First-principles data

formula  symmetry  system  observed  functional  atomic volume [A^3/atom]
K2TlFeF6  Fm-3m  -  -  PBE+U  19.2
A-type yttrium(III) oxide  -  -  Y2O3 (Ia-3): volume = 14.91 Å³/atom (diffraction)  PW91  13.8
La3Pt2  No. 148  -  -  GGA-PBEsol  26.7
AlB2-type tantalum diboride  -  -  volume = 8.93 Å³/atom (diffraction)  SCAN  9.0
ordered Ba0.5Sr0.5Pt5  No. 191  biaxially strained by +2% in the (0001) plane  -  LAK  20.4
Pb3Si  P-4m2  -  -  LDA  34.7
InAl2Sb3  No. 156  uniaxial strain ε = -0.5% along [0001]  -  SevenNet-l3i5 (machine-learned potential)  32.2
CaMg2Bi2  No. 164  uniaxial strain ε = -3% along [11-20]  unstrained CaMg2Bi2 (P-3m1): volume = 29.76 Å³/atom (diffraction)  SevenNet-0 (machine-learned potential)  30.7
Ga6N5As  No. 8  -  -  r²SCAN  12.9
Mg4ZrSiO8  C2/m  -  -  GGA-PBEsol  10.8
In3Na5O4  No. 25  uniaxial strain ε = +0.5% along [010]  -  MACE-MPA-0 (machine-learned potential)  18.3
ZrTiS4  P-4m2  -  -  PET-OMat-S (machine-learned potential)  19.7
GaPO4 (gallium orthophosphate)  No. 82  uniaxial strain ε = +1.2% along [110]  unstrained GaPO4 (P3121): volume = 12.60 Å³/atom (173 K, diffraction)  MACE-MPA-0 (machine-learned potential)  16.1
AuCuPtSn  No. 216  -  -  MACE-MPA-0 (machine-learned potential)  17.1
W2PtNi  Pmmm  +1% biaxial strain in the (001) plane  -  PET-OMat-S (machine-learned potential)  14.8
PdTe2  P-3m1  at 3 GPa  PdTe2 (P-3m1) at ambient pressure: volume = 23.90 Å³/atom (113 K, diffraction)  GGA-PBEsol  22.8
AlNbO4 (aluminium niobate)  No. 65  biaxially strained by +0.8% in the (010) plane  -  MACE-MPA-0 (machine-learned potential)  10.8
NbW  No. 65  under an applied pressure of 12 GPa  -  GGA-PBE  16.2
ordered Mg0.5Hg0.5O  No. 156  -  -  GGA-PBEsol  14.5
ZrSnTe4  No. 164  -  -  r2SCAN+D3(BJ)  31.9
Fe2CoCu  No. 10  biaxially strained by +1.2% in the (001) plane  -  CHGNet 0.3.0 (machine-learned potential)  11.7
ordered Ge0.5Si2.5N4  No. 6  -  -  MACE-MPA-0 (machine-learned potential)  10.9
Bi2Se3 (bismuth triselenide)  No. 62  biaxially strained by -1% in the (100) plane  unstrained Bi2Se3 (Pnma): volume = 28.11 Å³/atom (diffraction)  CHGNet 0.3.0+D3(BJ) (machine-learned potential)  26.1
Rb2CsScF6  No. 87  biaxially strained by -2.4% in the (110) plane  -  r²SCAN  20.0